* rhombohedral HgZnSeTe (#160), (11-20) surface plane, 8.8 Å thin film: PBE+D4 E_vac − E_CBM 4.05 eV
* monoclinic Hf2SSeTe2 (#8): PBE+D3(BJ) density of states within about 0.4 eV of the Fermi energy 0.184 states/eV per atom
* tetragonal strontium titanium tantalum oxide (Sr2TiTaO6) (#123), neutral O vacancy (next to 1 Ta and 1 Ti), supercell of 30 atoms: r2SCAN mean outward NN displacement Δr around the defect -0.050 Å, displacement d_max of the most displaced host atom 0.142 Å
* trigonal zirconium tungsten carbide (ZrWC) (#156), (11-20) surface plane, 4.7 Å thin film: PBEsol E_surf 2.83 J m⁻²
* monoclinic CdZn2SSe2 (#8): LDA (remark: without LO-TO splitting) highest optical phonon frequency at Γ 316 cm-1
* CaF2 (Fm-3m), neutral Ca vacancy, 24-atom cell: LDA calculated max. energy gap near EF 7.457 eV, calculated E_LUMO − E_HOMO 0.000 eV [measured: undoped CaF2 (Fm-3m): band gap = 12.0 eV]
* rhombohedral sodium indium fluoride (NaInF4) (#166): LDA (remark: doubtful) harmonic mean of the directional hole effective masses 4.866 m₀
* Nb2CS2, substitutional N impurity at the C site in a sheet, 25% N-doped: LDA density of states within about 0.4 eV of the Fermi energy 0.262 states/eV per atom
* monoclinic sodium iron oxide (NaFeO2) (#12), neutral Na vacancy, 32 atoms per supercell, pure elements as reference: PBEsol ΔEf 1.65 eV
* rhombohedral Bi2Te2Se (#166), neutral antisite Se on the Bi sublattice, supercell of 35 atoms: HSE06 (remark: doubtful) cell spin magnetic moment 1 μB
* rucklidgeite (PbBi2Te4), neutral Bi vacancy, 28 atoms per supercell, pure elements as reference: rev-vdW-DF2 ΔEf 2.46 eV
* trigonal Co-Fe compound CoFe (#156): PBEsol density of states within about 0.4 eV of the Fermi energy 1.412 states/eV per atom, spin polarisation in the vicinity of the Fermi level -9.16 %, largest local magnetic moment (spin contribution) 2.177 μB [measured: CoFe (CuZn type, Pm-3m): ordered moment = 3 μB (for Fe, ordered state)]
* GaAl4P3As2 (R3m), (11-20) surface, 3.9 Å film: PBEsol valence band maximum below the vacuum level 5.75 eV
* tetragonal BaHCl (#129), neutral H vacancy, supercell of 24 atoms: PBEsol cell spin magnetic moment 1 μB, largest local magnetic moment (spin contribution) 0.029 μB
* cubic aluminum indium nitride (AlIn3N4) (#215), substitutional Ge impurity at the Al site, site fraction 1/4: PBEsol (remark: doubtful) ΔE_sub 2.34 eV
* CuAl2-type Ta2Ni, (101) surface plane, 7.7 Å thin film: PET-OMat-S (machine-learned potential) E_surf 2.65 J m⁻²